DFT results

Q: What does r²SCAN give for Ni2Be2P [P3m1]?
A: The bulk modulus is 176 GPa.

Q: What does r²SCAN+U give for MoAl2O6 [P42/mnm]?
A: The bulk modulus is 235 GPa.

Q: What does PBEsol give for Cr4Ti3C7 [R-3m]?
A: The bulk modulus is 318 GPa.

Task: estimate the r²SCAN result for Ni4LaKP4 [P4/nmm].
Answer: bulk modulus 64 GPa

Q: What does r²SCAN give for Sn2GaNiCo2 [Cmmm]?
A: The bulk modulus is 123 GPa.

Q: What does r²SCAN give for Mg10N [P-3m1]?
A: The bulk modulus is 44 GPa.

Task: estimate the r²SCAN result for WNbTi2C4 [P2/m].
Answer: bulk modulus 305 GPa

Task: estimate the PBEsol result for K2C8(BH4) [R3m].
Answer: bulk modulus 68 GPa

Task: estimate the PBEsol result for ordered Hf3Te1.5S0.5 [P4mm].
Answer: bulk modulus 66 GPa

Q: What does r²SCAN give for monoclinic Ti3Bi4O12?
A: The bulk modulus is 84 GPa.

Task: estimate the r²SCAN+rVV10 result for SnHg2Ag3CsAs4Se12 [P-42c].
Answer: bulk modulus 29 GPa

Task: estimate the PBEsol result for NiTiSb2 [P-3m1].
Answer: bulk modulus 115 GPa

Q: What does r²SCAN+U give for Ta2CuO6 [Immm]?
A: The bulk modulus is 204 GPa.

Task: estimate the r²SCAN result for CoFeGd [Imma].
Answer: bulk modulus 104 GPa

Task: estimate the r²SCAN result for ordered Mg0.5Cd0.5I2 [I-4].
Answer: bulk modulus 7 GPa

Q: What does r²SCAN give for IrRh2 [Cmcm]?
A: The bulk modulus is 314 GPa.

Q: What does r²SCAN give for RuLuSi3 [P2/m]?
A: The bulk modulus is 129 GPa.

Task: estimate the r²SCAN result for TaHfMgN3 [P63mc].
Answer: bulk modulus 245 GPa

Q: What does r²SCAN give for C49 TiSi2?
A: The bulk modulus is 135 GPa.
In the lab, TiSi2 (Fddd) shows a bulk modulus of 148.9 GPa (single crystal, Hill average of Nakamura's measured elastic constants).

Task: estimate the r²SCAN result for FeSc2 [P-1].
Answer: bulk modulus 69 GPa

Q: What does r²SCAN give for Y2S3 [P63/m]?
A: The bulk modulus is 44 GPa.

Task: estimate the r²SCAN+U result for Co3CuO4 [I4/mcm].
Answer: bulk modulus 186 GPa

Q: What does r²SCAN+rVV10 give for VTaCu2Ag2Cs2Te8 [P21]?
A: The bulk modulus is 19 GPa.

Q: What does r²SCAN give for Sr2Pb [P-62m]?
A: The bulk modulus is 27 GPa.

Q: What does PBEsol give for PdKTe [Pnma]?
A: The bulk modulus is 22 GPa.

Task: estimate the r²SCAN+rVV10 result for NiAs-type ScTe [P63/mmc].
Answer: bulk modulus 70 GPa

Task: estimate the r²SCAN result for Ga2ZnY [Cmcm].
Answer: bulk modulus 85 GPa

Q: What does r²SCAN give for PbScLi [F-43m]?
A: The bulk modulus is 43 GPa.

Q: What does r²SCAN give for Be2AcSmO5 [P21/c]?
A: The bulk modulus is 142 GPa.

Q: What does r²SCAN give for WPt3O6 [R-3]?
A: The bulk modulus is 233 GPa.

Q: What does r²SCAN give for MnNaTe2 [R-3m]?
A: The bulk modulus is 35 GPa.

Q: What does r²SCAN give for SnInPt4Th2 [P-3m1]?
A: The bulk modulus is 148 GPa.